SevenNet-l3i5 (machine-learned potential) run on MgO5Sn2 (No. 63) finished: volume = 14 Å³/atom
LDA run on CGeSi3 (No. 160) (remark: doubtful: it includes the strain energy of another functional's geometry) finished: formation energy = 0.4 eV/atom
r2SCAN run on C2SiTi (No. 156) finished: calculated smallest direct gap = 1.072 eV
MACE-MPA-0 (machine-learned potential) run on Al2Ru (No. 225) finished: longitudinal speed of sound in a polycrystal = 5.727 km/s, transverse speed of sound in a polycrystal = 2.501 km/s, elastic Debye temperature = 327.7 K [experimental value: Al2Ru (orthorhombic TiSi2 type, Fddd): Debye temperature = 520 K (ceramic, from elastic constants, ultrasonic pulse echo)]
WC run on GeO4Ti (No. 47), -1% uniaxial strain along [100] finished: calculated smallest direct gap = 1.311 eV
AM05 run on ordered Ge1.5Si1.5N4 (No. 146) (remark: doubtful) finished: hole mass (harmonic mean over directions) = 1.436 m_e
r2SCAN+D3(BJ) run on Hg2O5SnSr (No. 156) finished: density = 9.230 g/cm³, mean distance to the nearest neighbour = 2.353 Å, lattice constant a = 3.482 Å, lattice constant c = 11.78 Å, mean distance from the Sr site to its 6 nearest neighbours = 2.508 Å
PBE run on ordered Si0.5Ge0.5O2 (No. 65) finished: density = 5.141 g/cm³, mean distance to the nearest neighbour = 1.823 Å, lattice constant a = 6.126 Å, lattice constant b = 6.202 Å, lattice constant c = 2.801 Å, mean distance from the Si site to its 6 nearest neighbours = 1.813 Å
MACE-MPA-0+D3(BJ) (machine-learned potential) run on ordered Sn0.5Si0.5O2 (No. 3) finished: volume = 14 Å³/atom
PBEsol run on C3N3NbTi5 (No. 156) finished: density of states within about 0.4 eV of the Fermi level = 0.334 states/eV per atom
PET-OMat-S (machine-learned potential) run on ReW2O9 (P-3m1), -1% uniaxial strain along [11-20] finished: energy relative to the unstrained cell = 1.192 meV/atom, uniaxial stress, positive in tension = -2.198 GPa
RPBE run on B2 CoAl (Pm-3m), +1% uniaxial strain along [111] finished: density of states within about 0.2 eV of the Fermi level = 0.469 states/eV per atom, mean Fermi velocity = 2.929 10⁵ m/s, energy relative to the unstrained cell = 1.198 meV/atom, uniaxial stress, positive in tension = 3.094 GPa